DFT results

crystal  symmetry  theory  remark  result  observed
In₃Al₂P₂Sb₃  Imm2  PET-OMat-S (machine-learned potential)  -  shear modulus (VRH average) 25.05 GPa; polycrystalline Young's modulus (Hill) 64.22 GPa  -
PbGe₃O₈  Cmmm  MACE-MPA-0 (machine-learned potential)  -  shear modulus (VRH average) 95.71 GPa; polycrystalline Young's modulus (Hill) 242.2 GPa  -
InP  P6₃/mmc  SevenNet-l3i5 (machine-learned potential)  -  shear modulus (VRH average) 13.72 GPa; polycrystalline Young's modulus (Hill) 38.57 GPa; energy difference ΔE with respect to the wurtzite phase 264.5 meV atom⁻¹; ν_VRH 0.405; longitudinal sound velocity vl (polycrystalline) 3.929 km s⁻¹; transverse wave speed cT in a polycrystalline solid 1.569 km s⁻¹  InP (F-43m): shear modulus 34 GPa, Young's modulus 89 GPa, Poisson's ratio 0.36, transverse speed of sound 3.1 km/s; InP (zincblende, F-43m): longitudinal speed of sound 5.13 km/s (300 K)
In₂GaP₂As  P3m1  GFN1-xTB (tight binding)  -  shear modulus (VRH average) 22.51 GPa; polycrystalline Young's modulus (Hill) 60.47 GPa; elastic constant C11 98.72 GPa; elastic constant C12 45.72 GPa; elastic constant C13 43.00 GPa; elastic constant C33 119.0 GPa  -
Ba₂TiTaO₆  P4/mmm  SevenNet-0 (machine-learned potential)  -  shear modulus (VRH average) 84.37 GPa; polycrystalline Young's modulus (Hill) 214.0 GPa; elastic constant C11 282.1 GPa; elastic constant C12 104.5 GPa; elastic constant C13 96.54 GPa; elastic constant C33 233.6 GPa  -
CdHgZnTe₃  P3m1  PET-OMAD-S (machine-learned potential)  -  shear modulus (VRH average) 15.35 GPa; polycrystalline Young's modulus (Hill) 41.14 GPa; elastic constant C11 65.58 GPa; elastic constant C12 32.00 GPa; elastic constant C13 28.19 GPa; elastic constant C33 78.08 GPa  -
SnGeS₂  R3̄m  SevenNet-l3i5 (machine-learned potential)  -  shear modulus (VRH average) 28.23 GPa; polycrystalline Young's modulus (Hill) 73.04 GPa; elastic constant C11 93.61 GPa; elastic constant C12 34.78 GPa; elastic constant C13 47.84 GPa; elastic constant C33 82.66 GPa  -
Ta2NbCrV2C4  Pm  MACE-MPA-0 (machine-learned potential)  -  shear modulus (VRH average) 120.3 GPa; polycrystalline Young's modulus (Hill) 314.5 GPa; ν_VRH 0.307; longitudinal sound velocity vl (polycrystalline) 6.704 km s⁻¹; transverse wave speed cT in a polycrystalline solid 3.539 km s⁻¹; elastic Debye temperature θD 524.1 K  -
MgCoO₂  R3̄m  PET-OMat-S (machine-learned potential)  -  shear modulus (VRH average) 102.4 GPa; polycrystalline Young's modulus (Hill) 248.6 GPa; elastic constant C11 289.8 GPa; elastic constant C12 78.22 GPa; elastic constant C13 66.62 GPa; elastic constant C33 301.1 GPa  -
ScNiP  F4̄3m  WC  -  shear modulus (VRH average) 76.58 GPa; polycrystalline Young's modulus (Hill) 194.8 GPa; elastic constant C11 239.9 GPa; elastic constant C12 93.64 GPa; elastic constant C44 78.97 GPa  -
Pd  -  PET-OMAD-S (machine-learned potential)  -  shear modulus (VRH average) 32.33 GPa; polycrystalline Young's modulus (Hill) 92.18 GPa; elastic constant C11 219.8 GPa; elastic constant C12 198.9 GPa; elastic constant C44 65.59 GPa; ν_VRH 0.425  shear modulus 43 GPa (polycrystal, coarse-grained, fully dense), Young's modulus 117 GPa (cold worked), C11 227.1 GPa (single crystal, 300 K), C12 176 GPa (single crystal, 300 K), C44 71.6 GPa (fcc), Poisson's ratio 0.39 (polycrystal, 295 K)
TiW₂HfSi₄  Pmm2  SevenNet-l3i5 (machine-learned potential)  -  shear modulus (VRH average) 47.92 GPa; polycrystalline Young's modulus (Hill) 129.1 GPa; ν_VRH 0.347; longitudinal sound velocity vl (polycrystalline) 4.684 km s⁻¹; transverse wave speed cT in a polycrystalline solid 2.268 km s⁻¹; elastic Debye temperature θD 302.8 K  -
Ti₂MoVSi₄  Pmm2  PET-OMat-S (machine-learned potential)  -  shear modulus (VRH average) 65.02 GPa; polycrystalline Young's modulus (Hill) 171.1 GPa; ν_VRH 0.316; longitudinal sound velocity vl (polycrystalline) 6.898 km s⁻¹; transverse wave speed cT in a polycrystalline solid 3.580 km s⁻¹; elastic Debye temperature θD 489.0 K  -
alpha-quartz GeO2  P3121  GGA-PBE  -  shear modulus (VRH average) 25.83 GPa; polycrystalline Young's modulus (Hill) 63.14 GPa; elastic constant C11 58.97 GPa; elastic constant C12 20.60 GPa; elastic constant C13 23.93 GPa  C11 64 GPa (single crystal, Brillouin scattering), C12 25.1 GPa (single crystal, Brillouin scattering), C13 32 GPa (single crystal, Brillouin scattering); GeO2 (amorphous): shear modulus 18.7 GPa (glass, listed for glass transition range); GeO2 (amorphous, vitreous): Young's modulus 45 GPa (77 K)
Al₂PN  R3m  GGA-PBE  doubtful  shear modulus (VRH average) 46.58 GPa; polycrystalline Young's modulus (Hill) 122.6 GPa; elastic constant C11 167.4 GPa; elastic constant C12 87.16 GPa; elastic constant C13 56.38 GPa; elastic constant C33 273.1 GPa  -
rocksalt PbS  -  LDA  -  shear modulus (VRH average) 34.93 GPa; polycrystalline Young's modulus (Hill) 88.99 GPa; elastic constant C11 164.7 GPa; elastic constant C12 16.00 GPa; elastic constant C44 19.91 GPa; ν_VRH 0.274  shear modulus 32.6 GPa (galena, isotropic mean value for mineral), Young's modulus 70.2 GPa (300 K, ultrasonic pulse-echo), C11 127 GPa (galena, single crystal, 298 K), C12 28.9 GPa (galena, 298 K), C44 25 GPa (galena, single crystal, 298 K), Poisson's ratio 0.28 (galena, isotropic mean value for mineral)